Calculated properties

HSE06@PBE run on Al2AsSb (space group R3m, No. 160) finished: calculated bandgap energy = 1.1 eV
GGA-PBEsol run on KNaCl2 (space group P-3m1), +0.75% biaxial strain in the (0001) plane finished: calculated bandgap energy = 4.7 eV
optB88-vdW run on In2LiMg2Sc3 (space group P-4m2, No. 115) finished: calculated bandgap energy = 0.0 eV
DFT-LDA run on BrNi2P (space group R3m, No. 160) finished: calculated bandgap energy = 0.0 eV
LDA (VWN) run on CuZn (space group Pm-3m), on the lattice of AuZn finished: calculated bandgap energy = 0.0 eV [experiment: unstrained CuZn (Pm-3m): band gap 0 eV (metallic, no gap)]
HSE06@PBE run on Bi2GeTe4, 2D form finished: calculated bandgap energy = 1.4 eV
PBE0 run on BiCl2F2Na (space group P4mm, No. 99) finished: calculated bandgap energy = 4.6 eV
GGA-PBE run on Pb2ZrTiO6 (lead zirconate titanate 50/50) (space group P4mm, No. 99), biaxially strained by +1.6% in the (001) plane, cell otherwise fixed finished: calculated bandgap energy = 1.7 eV
mBJ run on AuLiTe4 (space group P2/c, No. 13) finished: calculated bandgap energy = 0.5 eV
GGA-PBEsol run on lonsdaleite (C) (space group P63/mmc) finished: calculated bandgap energy = 3.0 eV [experiment: C (diamond II, Fd-3m): band gap 5.47 eV]
HSE06@PBE run on GeO8Si3 (space group P-4m2, No. 115), at p = 3 GPa finished: calculated bandgap energy = 6.7 eV
GGA-PBEsol run on Cr3Se4 (space group C2/m, No. 12), ferromagnetic (010) sheets with alternating magnetization finished: calculated bandgap energy = 0.0 eV
r²SCAN run on AgCrSeTe (space group R3m, No. 160), (0001)-plane biaxial strain: +3% finished: calculated bandgap energy = 0.0 eV
PBE0@PBE run on rhombohedral LN (space group R3c, No. 161) finished: calculated bandgap energy = 6.2 eV [experiment: optical gap 3.68 eV (direct, stoichiometric composition)]
r²SCAN run on O6ReW (space group Cmmm, No. 65), keeping the WMoO6 lattice finished: calculated bandgap energy = 0.0 eV
GW (G₀W₀@PBE) run on rocksalt barium monotelluride (space group Fm-3m, No. 225), under uniaxial strain of +1.2% in the [001] direction finished: calculated bandgap energy = 2.7 eV
DFT-LDA run on rock-salt ZrN (space group Fm-3m), +2.4% biaxial strain in the (001) plane, other dimensions held finished: calculated bandgap energy = 0.0 eV [experiment: unstrained ZrN (Fm-3m): band gap 0 eV (a metal, no gap)]
GGA-PBEsol run on N2TaZr (space group R-3m, No. 166), at p = 6 GPa finished: calculated bandgap energy = 0.0 eV
LDA (VWN) run on cubic perovskite YAlO3 (space group Pm-3m) finished: calculated bandgap energy = 2.8 eV
HSE03 run on rhombohedral lanthanum oxide fluoride finished: calculated bandgap energy = 5.6 eV
GLLB-SC run on cubic caesium antimonide (space group Fm-3m, No. 225), biaxially strained by +2.4% in the (110) plane, cell otherwise fixed finished: calculated bandgap energy = 2.2 eV [experiment: unstrained Cs3Sb (DO3, Fm-3m): band gap 1.6 eV]
PBE0@PBE run on t-hafnium dioxide, uniaxially strained by +2% along [001], zero transverse strain finished: calculated bandgap energy = 7.2 eV [experiment: unstrained HfO2 (monoclinic, P21/c): band gap 5.7 eV]
HSE run on In3GaSe3S (space group P3m1) finished: calculated bandgap energy = 1.2 eV
PBE0 run on GaP (gallium(III) phosphide) finished: calculated bandgap energy = 3.0 eV [experiment: band gap 2.26 eV (300 K)]